When GeN<sub>2</sub>OSi (Cm) ((001) plane strained biaxially by -1.5%) is calculated with GGA-PBEsol (remark: doubtful), the m<sub>h</sub>* (harmonic average over directions) is 3.617 m_e.
We ran r2SCAN meta-GGA on HgSeTe<sub>2</sub>Zn<sub>2</sub> (P3m1) ((10-10) plane strained biaxially by +4.5%) and found that its strain-induced change in total energy is 29.41 meV per atom and its average in-plane stress (σ<sub>xx</sub> + σ<sub>yy</sub>)/2 (tensile > 0) is 3.481 GPa.
We ran DFT-LDA on CoRh (P3m1) (same cell size and shape as CoFe) (remark: doubtful) and found that its computed energy gap is 0.00 eV.
We ran B3PW91 on 4H diamond (C) (P63/mmc) (+1.6% uniaxial strain along [0001]) and found that its computed lowest direct band-gap energy E<sub>dir</sub> is 6.904 eV. In the lab, unstrained C (diamond, Fd-3m) shows a smallest direct gap of 7.12 eV (onset of direct absorption, natural diamond, optical absorption).
When BiLi<sub>2</sub>NbO<sub>6</sub> (R3) is calculated with r2SCAN+rVV10, the conduction-band effective mass is 0.68 m_e.
When Ir<sub>6</sub>NbW (P-6m2) is calculated with GGA-PBEsol, the volume per atom is 14.4 A^3/atom.
When La<sub>5</sub>Sb<sub>3</sub> (P6<sub>3</sub>/mcm) is calculated with GGA-PBE (remark: without LO-TO splitting), the highest phonon wavenumber at q = 0 (without LO–TO splitting) is 142 cm⁻¹.
When CoGe (P-3m1) is calculated with r2SCAN meta-GGA, the magnetic moment is 0.84 μB/atom.
When antiperovskite AlCMn<sub>3</sub> (same cell size and shape as Mn<sub>3</sub>GaC) is calculated with GGA-PBE, the average distance from each atom to its closest neighbor is 2.062 angstrom and the mean distance d<sub>avg</sub> of the 12 nearest atoms from the Al site is 2.693 angstrom.
We ran MACE-MPA-0+D3(BJ) (machine-learned potential) on HgSe<sub>4</sub>Zn<sub>3</sub> (Pm) ((010) plane strained biaxially by -0.5%) and found that its strain-induced change in total energy is 0.366 meV per atom and its average in-plane stress (σ<sub>xx</sub> + σ<sub>yy</sub>)/2 (tensile > 0) is -0.484 GPa.
We ran PBE+D3(BJ) on F<sub>4</sub>H<sub>4</sub>NSc (I4/mcm) (under an applied pressure of 6 GPa) and found that its volume per atom is 9.1 A^3/atom. In experiments on F4H4NSc (Pnma) at ambient pressure, the volume is 10.73 Å³/atom (93 K, diffraction).
We ran GGA-PBE on O<sub>9</sub>Te<sub>2</sub>V<sub>2</sub> (Fdd2) and found that its lattice parameter along the a axis is 6.982 angstrom, its cell length b is 29.04 angstrom, its lattice constant c is 7.221 angstrom, its crystallographic density D<sub>x</sub> is 4.547 g/cm3, its average distance from each atom to its closest neighbor is 1.791 angstrom and its min. V–1NN distance is 1.622 angstrom. When O9Te2V2 (Fdd2) is measured, a = 6.794, b = 28.01, c = 7.218 Å (diffraction, on the paper's own axes).
We ran SevenNet-l3i5 (machine-learned potential) on ClFSr (P6<sub>3</sub>/mmc) (same cell size and shape as SrFBr) and found that its minimum optical phonon frequency ω<sub>min</sub> at the Γ point (imaginary modes negative) is -36.19 cm⁻¹.
When scheelite LaNbO<sub>4</sub> (under biaxial strain of +1.5% in the (001) plane, other dimensions fixed) is calculated with GGA-PBE, the strain-induced change in total energy is 5.516 meV per atom and the average in-plane stress (σ<sub>xx</sub> + σ<sub>yy</sub>)/2 (tensile > 0) is 3.924 GPa.
We ran PET-OMat-S (machine-learned potential) on Ga<sub>7</sub>PSb<sub>6</sub> (R3m) and found that its second-order elastic constant C<sub>44</sub> is 25.77 GPa, its ν (Hill average) is 0.241, its empirically predicted hardness H<sub>V</sub> is 4.391 GPa, its speed of sound (longitudinal, polycrystalline) is 4.061 km/s, its transverse wave speed c<sub>T</sub> in a polycrystalline solid is 2.372 km/s and its Debye temperature from elastic wave velocities is 255.8 K.
When LiCr2InF8 (I422) (-2.4% biaxial strain in the (001) plane) is calculated with GGA-PBE, the volume per atom is 11.7 A^3/atom.